LiInBr2I2 (P2/m), two-dimensional crystal, 1-layer slab | PBE+D3(BJ) | mean distance to the nearest neighbour 2.769 Å | height between the outermost atoms 3.644 Å | lattice constant a 4.090 Å | lattice constant b 6.887 Å
3R-NbSe2 (R3m), two-dimensional crystal, 3L | MS2 | work function 5.69 eV [experiment: NbSe2 (P63/mmc): work function 5.9 eV]
W (Im-3m), Fe substituting for W, 1 in 32 | DFT-PBEsol | lattice constant a 3.148 Å | mean distance from the doped site to its 8 nearest neighbours 2.709 Å | change in volume per atom -0.722 %
2H graphite (C), neutral H interstitial, periodic cell with 36 atoms | rVV10 (remark: doubtful: the moment doesn't fit the electron count, so bands are partly filled on this k-mesh) | net spin moment of the cell 0.733 μB | largest spin moment on one atom 0.055 μB
4H-Ge (P63/mmc) | DFT-PBE | lattice constant a 4.072 Å | lattice constant c 13.34 Å [experiment: a = 3.99, c = 13.107 Å (4-layer polytype, powder X-ray diffraction refinement)]
TaWSe4 (P-6m2) | r2SCAN+rVV10 | density of states within about 0.4 eV of the Fermi level 0.350 states/eV per atom
B2 ScAg(110), 4.8 Å thick film | revPBE (remark: doubtful: it includes the strain energy of another functional's geometry) | surface energy 1.03 J/m2
MgPbO2 (P4mm) | DFT (LDA) (remark: doubtful: it relaxed to a cell whose proportions differ from the given one's by over 8%) | highest zone-centre vibration of the computed cell 573.8 cm⁻¹